First-principles data

Measurements on Ni2BaSi2 (Cmcm) find a volume of 19.70 Å³/atom (diffraction).
Task: estimate the r2SCAN meta-GGA result for Ni<sub>2</sub>BaSi<sub>2</sub> [Cmcm].
Answer: volume 19.7 Å³ per atom

Task: estimate the r2SCAN meta-GGA result for Pd<sub>2</sub>BaB<sub>2</sub>C [I4/mmm].
Answer: volume 14.3 Å³ per atom

Q: What does r2SCAN+U give for TiNaCl<sub>4</sub> [P2<sub>1</sub>/c]?
A: The volume is 23.9 Å³ per atom.

Q: What does DFT (PBE) give for CaGe<sub>2</sub>F<sub>6</sub> [P4<sub>2</sub>/m]?
A: The volume is 25.9 Å³ per atom.

Task: estimate the r2SCAN meta-GGA result for AlPtCoMn [F-43m].
Answer: volume 13.2 Å³ per atom

As measured, SiAs2 (Pa-3) has a volume of 18.21 Å³/atom (diffraction).
Task: estimate the r2SCAN+rVV10 result for SiAs2 [I-4].
Answer: volume 22.0 Å³ per atom

Task: estimate the r2SCAN meta-GGA result for CsGaO2 [I-42d].
Answer: volume 17.8 Å³ per atom

Task: estimate the r2SCAN+rVV10 result for RbAc2AgPo4 [Cmcm].
Answer: volume 40.8 Å³ per atom

Q: What does r2SCAN meta-GGA give for AlLiNa<sub>4</sub>Se<sub>4</sub> [I-4]?
A: The volume is 25.0 Å³ per atom.

Q: What does r2SCAN meta-GGA give for V<sub>3</sub>NiS<sub>6</sub> [P1]?
A: The volume is 16.7 Å³ per atom.

Q: What does r2SCAN+rVV10 give for NiTc<sub>3</sub>Y<sub>2</sub>Si<sub>4</sub> [P-4m2]?
A: The volume is 16.4 Å³ per atom.

Q: What does r2SCAN+U give for RuNiLaNaO<sub>6</sub> [C2/c]?
A: The volume is 11.6 Å³ per atom.

Q: What does r2SCAN+rVV10 give for Mo<sub>2</sub>NaO<sub>4</sub> [P-1]?
A: The volume is 11.9 Å³ per atom.

Q: What does r2SCAN+rVV10 give for PbBa<sub>5</sub>P<sub>2</sub> [C2/c] (ISPIN = 1)?
A: The volume is 39.0 Å³ per atom.

When LiF (Fm-3m) is measured, the volume is 8.17 Å³/atom (diffraction).
Task: estimate the HSE06 hybrid DFT result for lithium fluoride [P-6m2].
Answer: volume 8.1 Å³ per atom

Task: estimate the r2SCAN meta-GGA result for Heusler MnCo<sub>2</sub>Ge.
Answer: volume 11.5 Å³ per atom

Measurements on Al2MgC2 (P-3m1) find a volume of 11.49 Å³/atom (298 K, diffraction).
Q: What does r2SCAN meta-GGA give for T2-Al<sub>2</sub>MgC<sub>2</sub>?
A: The volume is 11.4 Å³ per atom.

Q: What does r2SCAN+U give for Fe3Cr4Nb3O20 [Cmmm]?
A: The volume is 10.5 Å³ per atom.

As measured, Mg2BO3F (Pnma) has a volume of 9.69 Å³/atom (diffraction).
Task: estimate the r2SCAN+U result for Mg<sub>2</sub>BO<sub>3</sub>F [Pna2<sub>1</sub>].
Answer: volume 9.6 Å³ per atom

Q: What does r2SCAN+rVV10 give for LiZr2RuS6 [R-3]?
A: The volume is 19.8 Å³ per atom.

In the lab, YN (Fm-3m) shows a volume of 14.50 Å³/atom (diffraction).
Q: What does HSE06 hybrid DFT give for rock-salt yttrium nitride?
A: The volume is 14.6 Å³ per atom.

Task: estimate the r2SCAN meta-GGA result for PrMg3Zn4 [P4/mmm].
Answer: volume 19.6 Å³ per atom

Task: estimate the r2SCAN+rVV10 result for potassium diiodoargentate [I-42d].
Answer: volume 37.1 Å³ per atom

Q: What does r2SCAN meta-GGA give for Sc2AlO3N [R3m]?
A: The volume is 10.7 Å³ per atom.

Q: What does r2SCAN+rVV10 give for CdBaCs<sub>2</sub>Sb<sub>2</sub> [Pmc2<sub>1</sub>]?
A: The volume is 39.0 Å³ per atom.

Q: What does r2SCAN meta-GGA give for AlCuK<sub>2</sub>P<sub>2</sub> [Ibam]?
A: The volume is 21.7 Å³ per atom.

Q: What does r2SCAN+rVV10 give for Cs<sub>3</sub>SeS<sub>2</sub> [P2/m]?
A: The volume is 34.9 Å³ per atom.

Q: What does r2SCAN+U give for Cs<sub>2</sub>FeO<sub>5</sub>As [Ama2]?
A: The volume is 21.6 Å³ per atom.

Task: estimate the r2SCAN meta-GGA result for PbRhZrLi [F-43m].
Answer: volume 17.4 Å³ per atom

Task: estimate the r2SCAN+rVV10 result for VCs<sub>3</sub>As<sub>2</sub> [C2/c].
Answer: volume 38.0 Å³ per atom

Task: estimate the r2SCAN+rVV10 result for Be<sub>2</sub>CaP<sub>2</sub> [P-3m1].
Answer: volume 15.9 Å³ per atom

Task: estimate the r2SCAN+rVV10 result for NbTiTe<sub>4</sub> [P3m1].
Answer: volume 28.0 Å³ per atom